Calculated properties

Q: What does r2SCAN give for the strontium molybdenum selenide SrMoSe4 (#88)?
A: The calculated energy gap is 0.53 eV.

Task: estimate the AFQMC result for KB3S5 (P1).
Answer: cohesive energy 4.548 eV/atom

Task: estimate the HSE06 result for Ba4SiGeO8 (#31) (remark: doubtful: the cell and its end members may not have kept one structure).
Answer: E_mix (ref. Ba2SiO4 and Ba2GeO4, both Pnma) 3.413 meV/atom

Q: What does r2SCAN give for LaFe2SiP (#107)?
A: The volume per atom is 15.8 A^3/atom.

Q: What does LDA give for Cs2MgI2Cl2 (I4/mmm)?
A: The volume per atom is 33.6 A^3/atom.

Q: What does r2SCAN give for the rhodium palladium silicide Rh2PdSi2 (#127)?
A: The volume per atom is 13.4 A^3/atom.

Task: estimate the r2SCAN result for Sn2CN4 (#41) ([001] axis strained uniaxially by +1.2%).
Answer: volume per atom 19.2 A^3/atom

Q: What does HSE06 give for Mg2Cd4S5Se (#25)?
A: The calculated direct gap E_g,dir is 1.514 eV.

Q: What does PET-OMat-S (machine-learned potential) give for CaAgGeSi2 (#107)?
A: The lowest q = 0 optical phonon frequency ν_opt (minus sign if imaginary) is 51.44 1/cm.

Task: estimate the optB88-vdW result for the Hf-Zr-Cu compound HfZr4Cu (#123).
Answer: near-Fermi-level density of states (DOS, window half-width ≈ 0.2 eV) 1.222 states/eV per atom

Q: What does PBEsol give for W2IrNiCu2Al2 (#115)?
A: The heat of formation is -0.02 eV/atom.

Task: estimate the r2SCAN result for Pt3Au2 (P-3m1) (+1% biaxial strain in the (11-20) plane).
Answer: lowest q = 0 optical phonon frequency ν_opt (minus sign if imaginary) 13.86 1/cm

Task: estimate the HSE06 result for the indium gallium aluminum phosphide InGa2AlP4 (#156) (at the lattice parameters of InGa2AlAs4).
Answer: lowest q = 0 optical phonon frequency ν_opt (minus sign if imaginary) 58.95 1/cm

Task: estimate the PBEsol result for α-NaFeO2-type SrHfN2 (#166).
Answer: polycrystalline shear modulus in the Voigt-Reuss-Hill approximation 123.7 GPa, aggregate Young's modulus Y (VRH) 298.7 GPa, elastic constant C11 342.4 GPa, elastic constant C12 83.88 GPa and elastic constant C13 78.81 GPa

Q: What does PBEsol give for InAl2NAs2 (#156)?
A: The heat of formation is -0.31 eV/atom.

Q: What does HISS give for Mg5S4Te (#119) (-2% (001) biaxial strain)?
A: The calculated direct gap E_g,dir is 3.095 eV.

Task: estimate the HSE06 result for the Y-Rh-Ag compound Y3Rh2Ag (#123) (+1.5% equibiaxial strain in (001), other strain components zero).
Answer: lowest q = 0 optical phonon frequency ν_opt (minus sign if imaginary) 52.73 1/cm

Q: What does r2SCAN+rVV10 give for Ge5SnS5Te (#156) (remark: doubtful: it relaxed to a cell whose proportions differ from the given one's by over 8%)?
A: The volume per atom is 24.2 A^3/atom.

Q: What does vdW-DF-cx give for Cd3As2O8 (#2)?
A: The calculated energy gap is 1.70 eV.

In experiments on Ge2Bi2Te5 (P-3m1), the formation enthalpy is -0.2418 eV/atom (powder, 298 K, EMF of concentration cells).
Q: What does r2SCAN+rVV10 give for hexagonal Ge2Bi2Te5?
A: The heat of formation is -0.15 eV/atom.

As measured, GeF4 (I-43m) at ambient pressure has a volume of 16.50 Å³/atom (diffraction).
Task: estimate the HSE06+D3 result for GeF4 (I-43m) (at 2 GPa).
Answer: volume per atom 14.1 A^3/atom

Task: estimate the PBEsol result for the lanthanum lutetium bismuth oxide LaLu5Bi2O6 (#8).
Answer: volume per atom 18.1 A^3/atom

Experiment gives AlCu (C2/m) a volume of 14.03 Å³/atom (diffraction).
Task: estimate the EAM (force field) result for the Al-Cu compound AlCu (#65).
Answer: volume per atom 16.7 A^3/atom

Task: estimate the HSE06 result for the strontium magnesium silicide SrMg2Si2 (#139) (at the lattice parameters of BaMg2Si2).
Answer: near-Fermi-level density of states (DOS, window half-width ≈ 0.2 eV) 0.171 states/eV per atom